{"compound": "trigonal Se (selenium)", "space_group": "P3_121, trigonal", "lab value": "C33 76.1 GPa (trigonal, single crystal, 298 K), C44 14.9 GPa (hexagonal, single crystal, 300 K)", "method": "r2SCAN+rVV10", "elastic modulus C33 [GPa]": 90.30, "elastic modulus C44 [GPa]": 22.83}
{"compound": "ZrTiO4", "space_group": "P-4m2", "lab value": "ZrTiO4 (alloy, Pbcn): formation enthalpy -2024 kJ/mol (298 K, oxide-melt solution calorimetry)", "method": "PBE", "remark": "doubtful: it includes the strain energy of another functional's geometry", "enthalpy of formation [eV per atom]": -3.09}
{"compound": "monoclinic CsYNi4As4", "space_group": "C2/m, monoclinic", "method": "MACE-MPA-0 (machine-learned potential)", "remark": "without LO-TO splitting", "highest Γ-point phonon frequency [1/cm]": 290}
{"compound": "orthorhombic PdNiAg2", "space_group": "Pmmm, orthorhombic", "system": "-0.8% isotropic strain within the (010) plane", "method": "PBE", "remark": "doubtful", "average DOS within approximately ±0.2 eV of the Fermi level [states/eV per atom]": 0.946, "degree of spin polarisation around EF [%]": -54.49}
{"compound": "orthorhombic VWC2", "space_group": "Pmm2, orthorhombic", "system": "-1.5% isotropic strain within the (001) plane", "method": "optB88-vdW", "average DOS within approximately ±0.2 eV of the Fermi level [states/eV per atom]": 0.725, "⟨vF⟩ [10⁵ m/s]": 2.966, "strain energy [meV atom⁻¹]": 9.922, "half-trace of the in-plane stress tensor (compression negative) [GPa]": -11.16}
{"compound": "Mn2Pt3Ni3", "space_group": "P63/mmc", "method": "PBE", "volume per atom [Å^3/atom]": 13.4}
{"compound": "orthorhombic Pd4HfSi", "space_group": "Pmmn, orthorhombic", "method": "MACE-MPA-0 (machine-learned potential)", "enthalpy of formation [eV per atom]": -0.65}
{"compound": "cubic CaSbO3", "space_group": "Pm-3m, cubic", "system": "at the lattice parameters of SrSbO3", "method": "r²SCAN", "average DOS within approximately ±0.2 eV of the Fermi level [states/eV per atom]": 0.131}
{"compound": "InGaAl2P4", "space_group": "P-4m2", "method": "AM05", "remark": "doubtful", "me* [m₀]": 0.31}
{"compound": "zinc-blende GaAs", "space_group": "F-43m", "system": "+3% shear strain between [110] and [001]", "method": "MACE-MPA-0 (machine-learned potential)", "minimum optical phonon frequency ω_min at the Γ point (imaginary modes negative) [1/cm]": 245.2}
{"compound": "trigonal AgCuSnBi", "space_group": "P3m1, trigonal", "method": "PBE", "average DOS within approximately ±0.2 eV of the Fermi level [states/eV per atom]": 0.401, "⟨vF⟩ [10⁵ m/s]": 8.193, "intraband plasma frequency ωp (isotropic average) [eV]": 6.630, "basal-plane Drude plasma energy ħω_p [eV]": 7.224, "ħω_p,c [eV]": 5.244, "ρ0λ averaged over transport directions [10⁻¹⁶ Ω m²]": 12.06}
{"compound": "ScNiBi", "space_group": "F-43m", "system": "on the lattice of ScNiSb", "method": "MACE-MPA-0 (machine-learned potential)", "remark": "without LO-TO splitting", "highest Γ-point phonon frequency [1/cm]": 249}
{"compound": "phenacite-type germanium(IV) nitride", "method": "PBE", "volume per atom [Å^3/atom]": 12.9}
{"compound": "ZrTi5N6", "space_group": "C2/m", "system": "-2% biaxial strain in the (001) plane", "method": "GFN1-xTB (tight binding)", "volume per atom [Å^3/atom]": 9.0}
{"compound": "tetragonal Pb4C3Ge", "space_group": "P-4m2, tetragonal", "system": "at 2 gigapascals", "method": "r²SCAN", "cell length a [Å]": 3.839, "lattice parameter c [Å]": 11.53, "calculated density [g cm⁻³]": 9.162, "nearest-neighbor distance averaged over all atoms [Å]": 2.358, "shortest center-to-vertex distance in the Ge coordination polyhedron [Å]": 2.687, "maximum distance from Ge to its first-shell neighbors [Å]": 2.687}
{"compound": "trigonal TaSi4C5", "space_group": "P3m1, trigonal", "method": "PET-OMat-S (machine-learned potential)", "minimum optical phonon frequency ω_min at the Γ point (imaginary modes negative) [1/cm]": 77.89}